Simulation summary

Task: estimate the HSE06 result for Al2 Bi1 Te4 (space group P-4n2, no. 118).
Answer: calculated minimum direct band gap 1.38 eV and calculated SOC-corrected band gap 0.90 eV

Q: What does HSE06 give for Lu6 Te15 Y4 (space group C2/m, no. 12)?
A: The calculated minimum direct band gap is 1.79 eV and the calculated SOC-corrected band gap is 0.90 eV.

Task: estimate the HSE06 result for Cr1 O25 Si11 (space group P1, no. 1).
Answer: calculated minimum direct band gap 4.51 eV

Q: What does HSE06 give for Sr3SbBr3 (space group I4132)?
A: The calculated minimum direct band gap is 2.28 eV.

Q: What does HSE06 give for CdAs4 (space group P21/c)?
A: The calculated minimum direct band gap is 0.52 eV and the calculated SOC-corrected band gap is 0.29 eV.

Task: estimate the HSE06 result for Al4 Se11 Si2 Te3 Tl8 (space group P1, no. 1).
Answer: calculated minimum direct band gap 1.24 eV and calculated SOC-corrected band gap 0.96 eV

Task: estimate the HSE06 result for Ge3 N3 S3 Sb1 (space group P6_3, no. 173).
Answer: calculated minimum direct band gap 3.68 eV and calculated SOC-corrected band gap 3.26 eV

Task: estimate the HSE06 result for La1 O3 Y1 (space group R-3, no. 148).
Answer: calculated minimum direct band gap 5.02 eV, calculated SOC-corrected band gap 5.00 eV, crystal density 5.55 g/cm^3 and decomposition energy ΔEd (compound minus competing phases) 25 meV atom⁻¹

Q: What does HSE06 give for Ge1 H4 Si2 Sn1 (space group Pm, no. 6)?
A: The calculated minimum direct band gap is 1.81 eV and the calculated SOC-corrected band gap is 1.78 eV.

Q: What does r2SCAN+rVV10 give for Ag1 Cd1 Hg1 In1 Se4 (space group I-4, no. 82)?
A: The calculated minimum direct band gap is 0.23 eV.

Q: What does HSE06 give for Ac1 In1 O3 (space group Pnma, no. 62)?
A: The calculated minimum direct band gap is 3.92 eV.

Q: What does HSE06 give for Ba2 Cu2 S5 Th1 (space group C2/m, no. 12)?
A: The calculated minimum direct band gap is 1.83 eV and the calculated SOC-corrected band gap is 1.72 eV.
Experimentally, it has a band gap of 1.86 eV (single crystal, single-crystal optical measurement).

Task: estimate the HSE06 result for scrutinyite-type SnO2.
Answer: calculated minimum direct band gap 3.21 eV
As measured, SnO2 (Pbcn) has a band gap of 3.74 eV (film, optical transmission).

Q: What does HSE06 give for K1 S4 Si1 Y1 (space group P2_1, no. 4)?
A: The calculated minimum direct band gap is 3.91 eV.

Q: What does HSE06 give for Mn1 O3 Zn1 (space group R-3, no. 148)?
A: The calculated minimum direct band gap is 3.42 eV.

Task: estimate the HSE06 result for AlSi3C3N (space group P3m1).
Answer: calculated minimum direct band gap 4.58 eV, crystal density 3.24 g/cm^3 and decomposition energy ΔEd (compound minus competing phases) 26 meV atom⁻¹

Task: estimate the HSE06 result for Ca3 O12 Si1 Ta2 Zn2 (space group I4_1/acd, no. 142).
Answer: calculated minimum direct band gap 5.25 eV

Q: What does HSE06 give for Al1 S3 Y1 (space group C2/c, no. 15)?
A: The calculated minimum direct band gap is 3.71 eV and the calculated SOC-corrected band gap is 3.35 eV.

Q: What does HSE06 give for ScInI6 (space group R3)?
A: The calculated minimum direct band gap is 2.54 eV and the calculated SOC-corrected band gap is 2.12 eV.

Q: What does HSE06 give for Cu2 Mg1 Si1 Te4 (space group Pmn2_1, no. 31)?
A: The calculated minimum direct band gap is 1.74 eV.

Task: estimate the HSE06 result for Pd1 Se3 Sr4 (space group Pm-3m, no. 221).
Answer: calculated minimum direct band gap 2.33 eV

Task: estimate the r²SCAN result for Ca4 H8 N2 (space group Cm, no. 8).
Answer: calculated minimum direct band gap 3.27 eV

Task: estimate the r²SCAN result for Be1 Hf1 N2 (space group P3m1, no. 156).
Answer: calculated minimum direct band gap 3.15 eV

Q: What does HSE06 give for Al1 Bi1 O6 Te1 (space group P312, no. 149)?
A: The calculated minimum direct band gap is 4.01 eV and the calculated SOC-corrected band gap is 3.19 eV.

Task: estimate the HSE06 result for Ba1 La2 O4 (space group Fd-3m, no. 227).
Answer: calculated minimum direct band gap 4.87 eV

Q: What does HSE06 give for Br4 Cs2 Hf1 S1 (space group P4/mmm, no. 123)?
A: The calculated minimum direct band gap is 3.41 eV and the calculated SOC-corrected band gap is 3.35 eV.

Q: What does HSE06 give for Rb4Ba4TiNb2WO15(O2) (space group P1)?
A: The calculated minimum direct band gap is 4.88 eV and the calculated SOC-corrected band gap is 4.85 eV.

Task: estimate the HSE06 result for La3 Se6 Y1 (space group R-3, no. 148).
Answer: calculated minimum direct band gap 3.24 eV and calculated SOC-corrected band gap 3.11 eV

Task: estimate the HSE06 result for Ga1 Ge2 P1 (space group R3m, no. 160).
Answer: calculated minimum direct band gap 1.32 eV, calculated SOC-corrected band gap 1.07 eV, crystal density 4.70 g/cm^3 and decomposition energy ΔEd (compound minus competing phases) 50 meV atom⁻¹

Task: estimate the HSE06+D3 result for Cu3 S3 Sb1 (space group Pnma, no. 62).
Answer: calculated minimum direct band gap 2.08 eV, calculated SOC-corrected band gap 1.71 eV, crystal density 5.59 g/cm^3 and decomposition energy ΔEd (compound minus competing phases) 5 meV atom⁻¹
Experiment gives Cu3 S3 Sb1 (I-43m) a band gap of 1.0 eV (approximate). Experiment gives Cu3 S3 Sb1 (phase not stated) a band gap of 1.83 eV (approximate value). Experiment gives Cu3 S3 Sb1 (skinnerite, monoclinic, P21/c) a density of 5.07 g/cm³ (single crystal).

Q: What does HSE06+D3 give for Mg1 S2 Sn1 (space group P2_1/m, no. 11)?
A: The calculated minimum direct band gap is 1.82 eV, the calculated SOC-corrected band gap is 1.41 eV, the crystal density is 4.31 g/cm^3 and the decomposition energy ΔEd (compound minus competing phases) is 90 meV atom⁻¹.

Task: estimate the HSE06 result for MgWO4·H2O (space group Pnma).
Answer: calculated minimum direct band gap 6.62 eV and calculated SOC-corrected band gap 6.58 eV